DFT-HSE06 run on BiTaO4 (P-1), Ge substituting for Bi (site 2 of 2), 1 in 4 finished: calculated largest spacing between adjacent energy levels near the Fermi level = 1.980 eV, calculated E_gap (HOMO-LUMO) = 1.980 eV, total spin moment ms of the cell = 1 Bohr magnetons, largest on-site spin moment = 0.204 Bohr magnetons; vs experiment: undoped BiTaO4 (P-1): band gap 3.06 eV (powder, UV-vis diffuse reflectance)
DFT-r2SCAN run on wurtzite-stannite CZSiS, Zn-site B, 1/4 substitution finished: calculated largest spacing between adjacent energy levels near the Fermi level = 1.148 eV, calculated E_gap (HOMO-LUMO) = 0.000 eV; vs experiment: undoped Cu2ZnSiS4 (orthorhombic, wurtzite-derived, Pmn21): band gap 3.04 eV
r2SCAN0 run on Ag₂ZnSnS₃Te (P1, triclinic), P_Te defect, 1-in-4 replacement (remark: doubtful) finished: calculated largest spacing between adjacent energy levels near the Fermi level = 1.513 eV, calculated E_gap (HOMO-LUMO) = 1.513 eV
DFT-HSE06 run on Ag₂HgSiS₂Se₂ (Fmm2, orthorhombic), As_S defect, 1-in-8 replacement finished: calculated largest spacing between adjacent energy levels near the Fermi level = 0.638 eV, calculated E_gap (HOMO-LUMO) = 0.000 eV
DFT-HSE06 run on Ga₄Al₃P₄As₃ (Cm, monoclinic) finished: calculated largest spacing between adjacent energy levels near the Fermi level = 2.098 eV, calculated E_gap (HOMO-LUMO) = 2.098 eV
HSE06+D3(BJ) run on Ga₇AlTe₄Se₄ (P3m1, trigonal), neutral Se_Ga defect (site 6 of 7), cell size N_atoms = 48 finished: calculated largest spacing between adjacent energy levels near the Fermi level = 0.401 eV, calculated E_gap (HOMO-LUMO) = 0.401 eV, total spin moment ms of the cell = 1 Bohr magnetons, largest on-site spin moment = 0.179 Bohr magnetons
DSH run on Na₂CdGeSe₄ (I-4, tetragonal), neutral Na_Cd defect, cell size N_atoms = 32 (remark: doubtful: the k-mesh, or the interpolation on it, may be too coarse) finished: calculated largest spacing between adjacent energy levels near the Fermi level = 2.727 eV
PBE0-1/3 run on Tl2TiFCl4 (P4/mmm) finished: calculated largest spacing between adjacent energy levels near the Fermi level = 3.900 eV, calculated E_gap (HOMO-LUMO) = 3.900 eV, largest on-site spin moment = 0.767 Bohr magnetons